Calculated properties

With r2SCAN, we obtain for Nb<sub>2</sub>SiC (space group #194) a G of 118 GPa and a tensile modulus of 299 GPa.
With r²SCAN+U+rVV10, we obtain for Mn2NF3 (space group F-43m) a G of 22 GPa and a tensile modulus of 60 GPa.
Calculations on NiGa<sub>2</sub>ZrN<sub>4</sub> (space group #8) with r2SCAN yield a V/N of 11.6 Å^3/atom.
With r2SCAN, we obtain for CuNiF<sub>8</sub> (space group #12) an E<sub>form</sub> of -1.36 eV atom⁻¹.
With r²SCAN+rVV10, we obtain for Be<sub>3</sub>Bi<sub>2</sub>P<sub>4</sub> (space group #12) a density of 5.24 g/cm³, an energy relative to competing phases of 97 meV per atom and an atomisation energy per atom of 3.63 eV atom⁻¹.
Calculations on bismuth vanadate (space group #215) with r2SCAN yield a V/N of 17.1 Å^3/atom. In experiments on BiVO4 (Pbcn), the volume is 13.51 Å³/atom (diffraction).
With r²SCAN+U, we obtain for Li<sub>2</sub>FeF<sub>4</sub> (space group #65) a maximum local magnetic moment of 3.61 Bohr magnetons, a magnetic polarization J of 0.00 T and a FM stabilisation energy against the most favourable competing order of -7 meV per magnetic atom.
With r²SCAN+rVV10, we obtain for Sb2SiS6 (space group C2) an E<sub>form</sub> of -0.36 eV atom⁻¹.
With r²SCAN+U, we obtain for KSr2Ni2O6 (space group P1) a calculated minimum direct band gap of 1.31 eV.
Calculations on Cu<sub>3</sub>RuO<sub>4</sub> (space group #12) with r²SCANh yield an E<sub>form</sub> of -0.84 eV atom⁻¹.
Calculations on Mn<sub>4</sub>Co<sub>4</sub>Ge<sub>7</sub> (space group #139) with r2SCAN yield a maximum local magnetic moment of 3.68 Bohr magnetons, a magnetic polarization J of 0.00 T, a Fermi-level spin polarization magnitude of 0.00 % and a FM stabilisation energy against the most favourable competing order of -7.1 meV per magnetic atom.
Calculations on B2 ScAu with r2SCAN yield a density of 10.37 g/cm³, an atomisation energy per atom of 4.58 eV atom⁻¹ and a density of states at the Fermi level of 0.587 per eV per atom.